We ran PBEsol+SOC on CsRbS4Y2 (space group P-6m2, hexagonal) and found that its volume per atom is 27.1 Å³ per atom.
We ran DFT (r2SCAN) on TlScF6 (space group R-3) (+1.2% uniaxial strain along [0001]) and found that its volume per atom is 15.2 Å³ per atom.
When HgSnYb (space group P63mc, hexagonal) (-2% equibiaxial strain in (0001)) is calculated with DFT-PBEsol, the volume per atom is 24.3 Å³ per atom.
We ran DFT (r2SCAN) on IrRu3Si3Zr2 (space group Amm2, orthorhombic) and found that its volume per atom is 15.0 Å³ per atom.
We ran HSE06+D3(BJ) on F2NbS2 (space group P-1, triclinic) (at p = 1 GPa) and found that its volume per atom is 15.6 Å³ per atom.
We ran hybrid DFT (HSE06) on AgCeO (space group P4/nmm, tetragonal) and found that its volume per atom is 20.9 Å³ per atom.
When Mg4IrMn (space group I422) is calculated with DFT-PBEsol, the volume per atom is 18.7 Å³ per atom.
We ran DFT (r2SCAN) on L12 FeNi3 and found that its volume per atom is 10.8 Å³ per atom. Experimentally, it has a volume of 11.14 Å³/atom (diffraction).
We ran N12 on AsB4PSb2 (space group R3m, rhombohedral) and found that its volume per atom is 15.0 Å³ per atom.
When Ga3Al3P2Sb4 (space group P3m1) (+0.75% uniaxial strain along [11-20]) is calculated with DFT (LDA), the volume per atom is 25.4 Å³ per atom.
We ran DFT-PBEsol on CdMgSe2TeZn (space group P1, triclinic) and found that its volume per atom is 27.4 Å³ per atom.
We ran HISS on Co2FeIn4 (space group I4/mmm, tetragonal) (remark: doubtful) and found that its volume per atom is 19.3 Å³ per atom.